First-principles data

We ran optB88-vdW on MnFeSe2 in P-3m1 and found that its magnetization M is 1.24 μ_B/atom.
We ran PBE+D3(BJ) on wurtzite ZnTe in P63mc (-1.5% biaxial strain in the (0001) plane) and found that its E_strain is 5.261 meV/atom and its mean in-plane stress σ∥ (positive = tensile) is -1.648 GPa.
We ran DFT (PBE) on face-centered cubic Co (-1.2% biaxial strain in the (001) plane) and found that its average volume per atom is 10.9 Å3/atom. Experiment gives unstrained Co (Fm-3m) a volume of 11.13 Å³/atom (291 K, diffraction).
When RbAgF3 in Pm-3m (started as Pm-3m) is calculated with DFT (PBE), the bulk modulus B0 is 56 GPa.
When hafnium zirconium silicide (HfZrSi3) in Cc (-3.6% biaxial strain in the (001) plane) is calculated with r2SCAN meta-GGA, the near-Fermi-level density of states (DOS, window half-width ≈ 0.2 eV) is 0.421 states/eV per atom, the E_strain is 19.18 meV/atom and the mean in-plane stress σ∥ (positive = tensile) is -4.042 GPa.
When γ′-Co3Ti is calculated with r2SCAN meta-GGA (remark: doubtful), the magnetization M is 0.69 μ_B/atom.
We ran DFT (PBE) on Ge3Hf3N8 in Pm and found that its average Hf-site bond length (4 nearest neighbors) is 2.025 Å.
We ran DFT (PBE) on strontium lead titanium oxide (SrPbTi2O6) in Imm2 (+3% uniaxial strain along [001]) and found that its distance from lead to the furthest atom in its first coordination sphere is 3.406 Å and its average strain perpendicular to the loading direction is -0.328 %.
When BiGa3N2 in I-4m2 is calculated with DFT (PBE), the average volume per atom is 17.6 Å3/atom.
When barium hafnium sulfide (Ba2HfS4) in I4/mmm (+1.5% biaxial strain in the (100) plane) is calculated with PET-MAD-S 1.6 (machine-learned potential), the average volume per atom is 28.2 Å3/atom.
When Ga3In2PSb4 in R3m (-2% biaxial strain in the (10-10) plane) is calculated with PET-MAD-S 1.6 (machine-learned potential), the E_strain is 7.232 meV/atom and the mean in-plane stress σ∥ (positive = tensile) is -1.985 GPa.
When Nb in Im-3m is calculated with SCAN, the near-Fermi-level density of states (DOS, window half-width ≈ 0.2 eV) is 1.497 states/eV per atom and the mean carrier speed at the Fermi energy is 5.708 10⁵ m/s.
When rutile O2V (-0.8% biaxial strain in the (100) plane) is calculated with DFT (PBEsol), the near-Fermi-level density of states (DOS, window half-width ≈ 0.2 eV) is 0.513 states/eV per atom, the spin polarization around the Fermi energy is 75.96 %, the maximum local spin moment is 0.995 Bohr magnetons, the E_strain is 1.289 meV/atom and the mean in-plane stress σ∥ (positive = tensile) is -2.336 GPa.
When Pb4SSe3 in Imma is calculated with r2SCAN meta-GGA, the directionally averaged hole effective mass (harmonic mean) is 0.136 m_e.
When Ca3I3P in Pm-3m is calculated with rSCAN, the computed min. direct gap is 1.776 eV.
We ran MACE-MPA-0 (machine-learned potential) on TaCrC2 in P-6m2 and found that its bulk modulus B0 is 168 GPa.
When the Pt-Cu compound PtCu3 in P-6m2 is calculated with DFT (PBEsol), the computed energy gap is 0.00 eV. As measured, PtCu3 (disordered fcc (A1), Fm-3m) has a band gap of 0 eV (metallic, no gap).
We ran DFT (PBEsol) on cadmium zinc oxide (Cd5Zn2O7) in C2/m and found that its ρ_calc is 7.955 g cm⁻³, its mean nearest-neighbour (NN) spacing is 2.187 Å, its a is 10.12 Å, its b lattice parameter is 4.617 Å, its c is 7.266 Å and its β angle of the conventional unit cell is 98.03 °.
We ran DFT (PBEsol) on RuO2 in P42/mnm (at 1.5 GPa) and found that its average volume per atom is 10.2 Å3/atom. As measured, RuO2 (P42/mnm) at ambient pressure has a volume of 10.45 Å³/atom (diffraction).
We ran DFT-LDA on MoN in P63/mmc (+2% biaxial strain in the (0001) plane) and found that its strain along the (0001) plane normal is -1.136 %.
When indium gallium zinc oxide (InGaZnO4) in R3m (-4.5% uniaxial strain along [0001]) is calculated with PET-OMAD-S (machine-learned potential), the E_strain is 12.93 meV/atom and the uniaxial stress (+ tensile, − compressive) is -7.634 GPa.
When strontium zirconium titanium oxide (Sr2ZrTiO6) in P4/mmm (at 15 GPa) is calculated with DFT-LDA, the average volume per atom is 11.8 Å3/atom.
We ran DFT (PBE) on Ge3N8Si3 in Pm (-3% biaxial strain in the (001) plane) and found that its E_strain is 27.96 meV/atom and its mean in-plane stress σ∥ (positive = tensile) is -12.60 GPa.
When a free-standing 2D crystal of NbSe2SnTe2 is calculated with DFT (PBE) (remark: doubtful), the electron work function is 4.93 eV.